DFT results

With DFT (PBEsol), we obtain for Ni2Ge (dinickel germanide) (P-62m) an energy of formation of -0.36 eV per atom. As measured, Ni2Ge (Pnma) has a formation enthalpy of -110.1 kJ/mol.

With PET-MAD-S 1.6 (machine-learned potential), we obtain for Ta5Nb4 (I4/mmm) a volume of 18.2 Å³ per atom.

Calculations on Cs2ScBr5 (P4/mmm) with hybrid DFT (HSE06) yield an energy of formation of -2.04 eV per atom.

With mBEEF, we obtain for RbScGaF7 (Imma) (remark: doubtful) a mean electron mass of 0.82 electron masses.

Calculations on Ni2Co7 (Immm) (+1% biaxial strain in the (100) plane) with SevenNet-0 (machine-learned potential) yield an energy relative to the unstrained cell of 1.857 meV/atom and a mean in-plane stress, positive in tension of 2.798 GPa.

Calculations on ZrCuAl (Imma) with DFT (r2SCAN) yield a volume of 16.2 Å³ per atom.

With hybrid DFT (HSE06), we obtain for MgBr2 (I-42d) a calculated smallest direct gap of 5.556 eV. Experimentally, MgBr2 (P-3m1) has a band gap of 8.2 eV.

Calculations on CaCu (Pm-3m) with hybrid DFT (HSE06) yield a density of states within about 0.2 eV of the Fermi level of 0.744 states/eV per atom, a mean Fermi velocity of 6.324 10⁵ m/s, a shear modulus (Hill average) of 17.55 GPa, a Young's modulus (Hill average) of 45.03 GPa, an elastic constant C11 of 60.17 GPa and an elastic constant C12 of 21.80 GPa.

Calculations on In5AlGa2PAs7 (Pm) (-3% biaxial strain parallel to (100)) with DFT (PBEsol) yield a volume of 24.8 Å³ per atom.

With EAM (force field), we obtain for Ag2Cu4Al (R3m) a lowest optical phonon at the zone centre (negative if imaginary) of 37.35 cm⁻¹.

Calculations on Ge2Bi2S5 (Cm) with hybrid DFT (HSE06) yield a density of 5.238 g/cm³, a mean distance to the nearest neighbour of 2.498 Å, a lattice constant a of 12.58 Å, a lattice constant b of 5.541 Å, a lattice constant c of 8.731 Å and a β of the conventional cell of 131.1 °.

Calculations on Cs2LiMnCl6 (Fm-3m) with SevenNet-l3i5 (machine-learned potential) (remark: without LO-TO splitting) yield a top optical phonon of 308 cm⁻¹.

Calculations on K2O (potassium oxide) (P4_2/mnm) with hybrid DFT (HSE06) yield a calculated band gap of 1.86 eV.

Calculations on V8Re (I4/mmm) with HSE12s yield a volume of 13.1 Å³ per atom.

Calculations on CoPd5 (C2/m) with r²SCAN+SOC yield a density of states within about 0.2 eV of the Fermi level of 1.006 states/eV per atom, a largest spin moment on one atom of 2.313 μB and a largest orbital moment on one atom, in size of 0.091 μB.

With HSE12s, we obtain for CaMgCu2As2 (P-3m1) a calculated band gap of 0.46 eV.

With DFT (r2SCAN), we obtain for MnAg3Se4 (I-42m) (AFM, alternating (110) planes) a net moment of 0.00 μB per atom.

With HSE12s, we obtain for Ga5Al3N7As (P3m1) a calculated band gap of 0.00 eV.

With DFT (r2SCAN), we obtain for Pb3ZnSe2Te2 (Pmm2) (on the lattice of Hg3ZnSe2Te2) a calculated band gap of 0.00 eV.

Calculations on LiScTe2 (Pnnm) with M06-SX yield a calculated band gap of 1.40 eV.

Calculations on LaGa2 (P6/mmm) (-1.2% biaxial strain parallel to (11-20)) with DFT (PBEsol) yield a lowest optical phonon at the zone centre (negative if imaginary) of 52.85 cm⁻¹.

Calculations on Nb2O5 (Pmma) with HSE06+BSE yield a refractive index at 589 nm with excitons of 2.663. In experiments on Nb2O5 (B, C2/c), the refractive index is 2.64 (at 632.8 nm).

With evGW0@r²SCAN, we obtain for ZrSeTe (I2_12_12_1) (+1% strain along [010], no Poisson relaxation) an onset of strong absorption (10 per μm) of 2.846 eV, a reflectance at 589 nm of 21.44 %, a refractive index at 589 nm of 2.725, an extinction coefficient at 589 nm of 0.000, a refractive index at 193 nm of 1.461 and an extinction coefficient at 193 nm of 1.509.

With DFT (r2SCAN), we obtain for β-NaFeO2-type zinc germanium nitride a volume of 11.4 Å³ per atom. Experiment gives ZnGeN2 (Pna21) a volume of 11.40 Å³/atom (diffraction).